DFT results

Compound; Space group; System; Method; Remark; Result; lab value
Sr-Ca-Bi compound SrCaBi; I4/mmm; -; r2SCAN; -; volume per atom 36.1 Å³/atom; -
Rb3CrO4 (rubidium chromium oxide); P21/m; -; PBE; -; "maximum atomic magnetic moment μ_max 0.72 Bohr magnetons; net magnetization 0.07 T; Fermi-level spin polarization magnitude 100 %; energy of the lowest non-ferromagnetic order relative to the ferromagnetic state 5 meV per magnetic atom"; -
Ho-Os-Zn compound Ho4OsZn3; P4/mmm; -; r2SCAN; -; "volumetric mass density 10.21 g/cm³; energy relative to competing phases 26 meV per atom; density of states at the Fermi level 0.65 per eV per atom"; -
BiLi4S2Br3; P3m1; -; r2SCAN+D4; -; enthalpy of formation -1.38 eV atom⁻¹; -
NaYZrS4 (sodium yttrium zirconium sulfide); P2/m; -; r2SCAN; -; magnetic moment 0.00 μB/atom; -
K3Cu3AlF12 (potassium copper aluminum fluoride); R-3m; -; r2SCAN+rVV10; -; "maximum atomic magnetic moment μ_max 0.72 Bohr magnetons; net magnetization 0.00 T; energy of the lowest non-ferromagnetic order relative to the ferromagnetic state -50 meV per magnetic atom"; -
Cs4RbAgBi2; R-3m; -; the RPA on the volume (on PBEsol's orbitals); -; volume in the random-phase approximation 46.26 Å³/atom; -
MnRhO3 (manganese rhodium oxide); C2; -; r2SCAN+U; -; "maximum atomic magnetic moment μ_max 3.46 Bohr magnetons; net magnetization 0.00 T; energy of the lowest non-ferromagnetic order relative to the ferromagnetic state -2 meV per magnetic atom"; -
ordered Hg0.25Cd0.75O; C2; -; HSE06; -; calculated minimum vertical gap between the valence and conduction bands 1.17 eV; -
Zr3Si2OS3; P4/nmm; -; PBE; -; volume per atom 16.1 Å³/atom; -
RbCdCO3F; P-6c2; -; r2SCAN; -; enthalpy of formation -1.93 eV atom⁻¹; -
RbSb (rubidium antimonide); Cmmm; -; r2SCAN+rVV10; -; magnetic moment 0.00 μB/atom; -
Sn2Cs3I2Cl5; I4/mmm; -; HSE06; -; enthalpy of formation -1.49 eV atom⁻¹; -
NbRuAs (niobium ruthenium arsenide); Pnma; without spin polarization; r2SCAN; -; calculated band gap 0.00 eV; -
Lu2CSe; P63/mmc; -; r2SCAN+rVV10; -; "volumetric mass density 9.97 g/cm³; E_coh 6.33 eV atom⁻¹; density of states at the Fermi level 0.03 per eV per atom"; -
SrBr2 (strontium bromide); C2/m; -; AFQMC on the volume (against r2SCAN); -; auxiliary-field quantum Monte Carlo correction to the volume -4.3 %; -
CaRu2; P63/mmc; -; PBEsol; -; calculated band gap 0.00 eV; -
Lu3InO6 (lutetium indium oxide); C2/m; -; HSE06; -; volume per atom 12.8 Å³/atom; -
RbVO3 (rubidium vanadium oxide); Pbcm; -; HSE06; -; calculated minimum vertical gap between the valence and conduction bands 4.72 eV; band gap = 3.1 eV (powder, 295 K, diffuse reflectance)
CsZn2Sb2 (cesium zinc antimonide); I4/mmm; -; r2SCAN+rVV10; -; volume per atom 29.6 Å³/atom; -
ordered Zr0.5Ti0.5Ni2Si2; P4/mmm; -; r2SCAN; -; occupied Ni d-state mismatch relative to palladium 0.30 eV; -
LiOsWO6; Pbcn; -; HSE06+D3; -; calculated band gap 1.67 eV; -
LiVF3 (lithium vanadium fluoride); P6322; -; r2SCAN+U; -; volumetric mass density 3.65 g/cm³; -
NaNiF4 (sodium nickel fluoride); C2; -; r2SCAN+U; -; volume per atom 12.4 Å³/atom; -
Al(CO3)(OH); P21; -; HSE06; -; "calculated minimum vertical gap between the valence and conduction bands 7.47 eV; volumetric mass density 2.32 g/cm³; energy relative to competing phases 37 meV per atom"; -
PdK2I2Br4; Imm2; -; r2SCAN+rVV10; -; calculated band gap 0.00 eV; -
Cs2Cd3SnAs4; Ibam; -; r2SCAN+rVV10; -; magnetic moment 0.00 μB/atom; -
EuBe3Al2O7 (europium beryllium aluminum oxide); Cm; -; r2SCAN; the magnetic order is undecided; "maximum atomic magnetic moment μ_max 6.78 Bohr magnetons; net magnetization 0.67 T; energy of the lowest non-ferromagnetic order relative to the ferromagnetic state 0.0 meV per magnetic atom"; -
AsN3S20Cl4; P1; -; r2SCAN+D4; -; volume per atom 27.6 Å³/atom; -
ZrTi2Si2 (zirconium titanium silicide); I4/mmm; -; r2SCAN; -; calculated band gap 0.00 eV; -
Al2V4O13; C2; -; PBE; -; magnetic moment 0.00 μB/atom; -
OsMgLaPbO6; R3; -; r2SCAN; -; "volumetric mass density 8.73 g/cm³; E_coh 5.60 eV atom⁻¹"; -